| compound | space group | system | measured | method | remark | result |
|---|---|---|---|---|---|---|
| Zn₂CdS₂Te | #156 | under biaxial strain of -0.5% in the (11-20) plane | - | PET-OMat-S (machine-learned potential) | - | cell volume per atom 25 Å³ per atom |
| BeFe₂V | #225 | - | - | TPSS | - | formation energy from the elements -0.2 eV atom⁻¹ |
| GaP | #107 | pressure: 1.5 GPa | GaP (F-43m) at ambient pressure: volume 20.24 Å³/atom (diffraction) | DFT-LDA | - | cell volume per atom 17 Å³ per atom |
| MgPbSSe | #160 | pressure: 2 GPa | - | DFT (PBE) | - | calculated lowest direct bandgap 2.234 eV |
| Mn3SnN | R-3m | - | Mn3SnN (T1 tetragonal (c/a > 1)): ordered moment 3.5 μB (for Mn, Mn(III) site, approximate, preliminary data, neutron diffraction) | WC | - | electronic DOS in a window of about ±0.4 eV centered on the Fermi energy 0.745 states/eV per atom; largest atomic spin magnetic moment 2.446 Bohr magnetons |
| Al₂NP | #156 | under biaxial strain of +1.2% in the (10-10) plane | - | DFT-LDA | - | strain energy 2.851 meV atom⁻¹; average in-plane stress (σxx + σyy)/2 (tensile > 0) 2.748 GPa |
| Zn₃PSb | #156 | pressure: 2 GPa | - | MACE-MPA-0 (machine-learned potential) | - | cell volume per atom 19 Å³ per atom |
| Ga₃P₂N | #36 | - | - | DFT (PBEsol) | - | hole effective mass (harmonic mean over directions) 0.490 m_0 |
| Ge5SiN8 | I-4 | +2.4% biaxial strain in the (001) plane | - | DFT-LDA | - | electron effective mass 0.26 m_0 |
| L12 Cu₃Au | - | pressure: 12 GPa | - | DFT (PBEsol) | - | electronic DOS in a window of about ±0.2 eV centered on the Fermi energy 0.235 states/eV per atom; orientationally averaged unscreened plasma frequency 7.276 eV; direction-averaged ρλ 9.628 10⁻¹⁶ Ω m² |
| ordered Ba₀.₅Sr₀.₅HfO₃ | #123 | under biaxial strain of +1% in the (001) plane | - | PET-OMat-S+D3(BJ) (machine-learned potential) | - | strain energy 3.336 meV atom⁻¹; average in-plane stress (σxx + σyy)/2 (tensile > 0) 3.634 GPa |
| SnNiCuAg | #216 | under biaxial strain of +0.5% in the (001) plane | - | PW91 | - | cell volume per atom 16 Å³ per atom |
| ZnSiN₂ | #160 | - | - | revPBE | - | electron effective mass 0.23 m_0 |
| NbHfN₂ | #187 | - | - | SevenNet-0 (machine-learned potential) | - | cell volume per atom 11 Å³ per atom |
| beta-GaN | - | - | density 6.095 g/cm³ (zincblende), a = 4.52 Å (cubic, 300 K) | DFT (PBE) | - | crystallographic density Dx 5.911 g/cm3; average nearest-neighbor distance 1.969 Å; cell parameter a 4.548 Å; shortest interatomic distance involving Ga 1.969 Å |
| beta-GaSe | #194 | - | band gap 2.0 eV | GW (G0W0 from PBEsol) | doubtful: the step to a band edge, which was taken from another method's bands, may not hold here | calculated band gap 1.6 eV |
| wurtzite InN | P63mc | at 3 GPa | InN (P63mc) at ambient pressure: density 6.81 g/cm³ (298 K); InN (wurtzite, P63mc) at ambient pressure: a = 3.545, c = 5.703 Å (298 K) | DFT (PBE) | - | cell parameter a 3.546 Å; c lattice constant 5.730 Å; crystallographic density Dx 6.855 g/cm3; average nearest-neighbor distance 2.162 Å; avg. NN distance at the N site (4 neighbors) 2.164 Å |
| TaN | #109 | under biaxial strain of +1% in the (001) plane | - | DFT (r2SCAN) | - | ε⊥ (normal to the (001) plane) -0.441 % |
| ScIn2AlO6 | R3 | - | - | SevenNet-l3i5 (machine-learned potential) | - | formation energy from the elements -2.4 eV atom⁻¹ |
| CsCl-type LaAg | Pm-3m | - | volume 26.58 Å³/atom (diffraction) | PET-OMAD-S (machine-learned potential) | - | cell volume per atom 27 Å³ per atom |
| CoKO₂ | #67 | under biaxial strain of +2% in the (001) plane | unstrained CoKO2 (P4/nmm): volume 14.36 Å³/atom (diffraction) | DFT-LDA | - | cell volume per atom 13 Å³ per atom |
| ordered SnSe₀.₅Te₀.₅ | #8 | uniaxially strained by +1.5% along [001] | - | rSCAN | - | cell volume per atom 31 Å³ per atom |
| NbSi₂C₃ | #156 | - | - | PET-MAD-S 1.6 (machine-learned potential) | - | cell volume per atom 12 Å³ per atom |
| 1T-SnSSe | - | pressure: 3 GPa | SnSSe (alloy, P-3m1): band gap 1.59 eV (nanostructure, diffuse reflectance) | PBE+D3 | - | calculated band gap 0.4 eV |
| AuPd | #166 | under biaxial strain of +2.25% in the (0001) plane | - | SevenNet-l3i5 (machine-learned potential) | - | cell volume per atom 17 Å³ per atom |
| ordered WS₀.₅Se₁.₅ | #187 | - | - | rev-vdW-DF2 | - | relative energy vs. P3m1 ordering 1.015 meV atom⁻¹ |
| bcc Mo | - | - | bulk modulus 260.8 GPa (body-centred cubic, ultrasonic) | DFT (PBE) | - | K0 265 GPa |
| ScLaO₃ | #156 | - | - | rSCAN | - | electron effective mass 0.99 m_0 |
| trigonal Te | P3221 | +0.8% uniaxial strain along [11-20] | unstrained Te (P3221): volume 33.77 Å³/atom (diffraction) | PBEsol+D3 | - | cell volume per atom 31 Å³ per atom |
| ordered Mg₀.₅Cd₀.₅Co₂O₄ | #216 | under biaxial strain of +1.5% in the (110) plane | - | CHGNet 0.3.0 (machine-learned potential) | - | cell volume per atom 11 Å³ per atom |
| GaCuO₂ | #156 | pressure: 4 GPa | - | DFT (PBE) | - | electronic DOS in a window of about ±0.2 eV centered on the Fermi energy 0.414 states/eV per atom; Fermi velocity averaged over the Fermi surface 1.242 10⁵ m/s; near-EF spin polarization -23.09 %; largest atomic spin magnetic moment 0.104 Bohr magnetons |
| BN | P-6m2 | +2.25% shear strain between [1-100] and [0001] | BN (hexagonal (h-BN), P63/mmc): smallest direct gap 6.45 eV (film, doped, 300 K, photocurrent excitation spectroscopy) | GW (G0W0 from PBEsol) | - | calculated lowest direct bandgap 6.109 eV |